When the (11-20) surface of AlBN2 in P3m1 (7.1 Å film) is calculated with MACE-MPA-0 (machine-learned potential), the surface energy σ is 0.48 J m-2. We ran r²SCAN on Ca2Be4As3P in P1 and found that its unit cell dimension a is 3.840 Å, its unit-cell edge length b is 6.653 Å and its unit-cell edge length c is 7.758 Å. We ran GGA-PBEsol on Pd_Rh in trigonal RhPt2 in #164 (under +1.5% of biaxial strain in the (0001) plane ({111} on the underlying cubic axes), 11.1% Pd) and found that its DOS near E_F (about ±0.4 eV) is 1.662 states/eV per atom. When Ga_Ge (site 4 of 5) in trigonal Ge5Si3 in #156 (1 in 45) is calculated with PET-OMat-S (machine-learned potential), the substitution energy is 0.23 eV. We ran GGA-PBEsol on the (101) facet of CuAl2-type Zr2Ni (4.0 Å film) and found that its surface energy σ is 1.93 J m-2. When monoclinic Au3Al2GaTe6 in #8 is calculated with GGA-PBE (remark: doubtful: it includes the strain energy of another functional's geometry), the excess enthalpy over a mechanical mixture of R3m AuGaTe2 and R3m AuAlTe2 is -3.573 meV/atom. We ran GGA-PBEsol on the (101) surface of Ta2Si in I4/mcm (3.9 Å film) and found that its DOS near E_F (about ±0.2 eV) is 0.866 states/eV per atom. When the (010) facet of monoclinic GeSiN2O in #8 (8.9 Å film) is calculated with WC (remark: doubtful: it includes the strain energy of another functional's geometry), the surface energy σ is 1.91 J m-2. We ran GGA-PBE on the (100) facet of orthorhombic FeCoNi in #44 (4.9 Å film) and found that its work function φ is 4.28 eV. We ran GLLB-SC on monoclinic W3MoS6Se2 in #8 and found that its calculated energy gap is 1.33 eV. We ran HSEsol on monoclinic AgCrSTe in #8 and found that its maximum atom-resolved spin moment is 3.168 μB. When Al3GaP3As in Amm2 is calculated with GGA-PBEsol, the volume is 21.0 Å3/atom. When η-AuSn4 in #68 is calculated with GGA-PBEsol, the DOS near E_F (about ±0.2 eV) is 0.474 states/eV per atom. Measurements on bulk CsCdBr3 (P63/mmc) find an optical gap of 4.1 eV (experimental value quoted from earlier work). We ran GGA-PBE on the (10-10) facet of hexagonal CsCdBr3 (13.7 Å film) and found that its calculated smallest direct gap is 3.041 eV. When the (100) facet of tetragonal CaN2 in #139 (9.0 Å film) is calculated with GGA-PBEsol, the work function φ is 2.61 eV. We ran LAK on FeCo3Ni4B4 in Amm2 (remark: doubtful: it includes the strain energy of another functional's geometry) and found that its excess enthalpy over a mechanical mixture of Fmmm FeNiB and Fmmm CoNiB is -13.42 meV/atom. When monoclinic Ag3In2BiO6 in #12 is calculated with SevenNet-0 (machine-learned potential), the bulk elastic modulus is 93 GPa. Experimentally, MoO3 (Pnma) has an electron affinity of 6.4 eV. We ran GGA-PBE on a sheet of alpha-MoO3 in Pnma (2 layers) and found that its electron affinity χ is 6.74 eV. When a free-standing 2D crystal of rhombohedral Zr2N2ClBr in #160 (1 layer) is calculated with HSE06, the calculated smallest direct gap is 3.205 eV. We ran r²SCAN on neutral Vac_V in tetragonal V2MnFe in #123 (32-atom cell) (remark: doubtful) and found that its DOS near E_F (about ±0.4 eV) is 0.663 states/eV per atom, its near-E_F spin polarization is 14.82 %, its net spin magnetisation per cell is 8.194 μB and its maximum atom-resolved spin moment is 2.369 μB. When the (001) facet of TiN (6.3 Å film) is calculated with GGA-PBEsol, the DOS near E_F (about ±0.2 eV) is 0.385 states/eV per atom. We ran GGA-PBEsol on the (10-10) surface of alpha-Zr in P63/mmc (8.3 Å film) and found that its DOS near E_F (about ±0.4 eV) is 1.733 states/eV per atom. We ran MACE-MPA-0+D3(BJ) (machine-learned potential) on neutral V_Zr in orthorhombic HfZrO4 in #50 (24-atom cell, from the pure elements) and found that its E_form is 16.06 eV. In the lab, bulk MgO (Fm-3m) shows a band gap of 7.77 eV (reflectance). We ran HSE06@PBE on the (10-10) facet of wurtzite MgO in #186 (11.5 Å film) and found that its calculated energy gap is 4.38 eV.